## AlGaAsSb (R3m, No. 160), under biaxial strain of +2% in the (0001) plane
DFT-PBE results
lattice constant a: 4.307 Å
lattice constant c: 20.57 Å
density: 4.422 g/cm³
mean distance to the nearest neighbour: 2.567 Å
shortest distance from Sb to its first shell of neighbours: 2.658 Å
longest distance from Sb to its first shell of neighbours: 2.692 Å

## LiAg2Ge (Fm-3m)
DFT-PBE results
lattice constant a: 6.435 Å
density: 7.361 g/cm³
mean distance to the nearest neighbour: 2.786 Å
expt.: a = 6.326 Å (diffraction)

## WTi (Cmmm, No. 65)
DFT-PBEsol results
lattice constant a: 3.137 Å
lattice constant b: 4.504 Å
lattice constant c: 4.426 Å
density: 12.30 g/cm³
mean distance to the nearest neighbour: 2.713 Å
shortest distance from Ti to its first shell of neighbours: 2.713 Å

## LiFePO₄ (lithium iron phosphate) (R-3, No. 148)
DFT-PBE results
remark: not the ground state
lattice constant a: 4.920 Å
lattice constant c: 23.59 Å
density: 3.177 g/cm³
mean distance to the nearest neighbour: 1.669 Å
shortest distance from Li to its first shell of neighbours: 1.829 Å
longest distance from Li to its first shell of neighbours: 1.829 Å
expt.: LiFePO4 (Pnma): density 3.44 g/cm³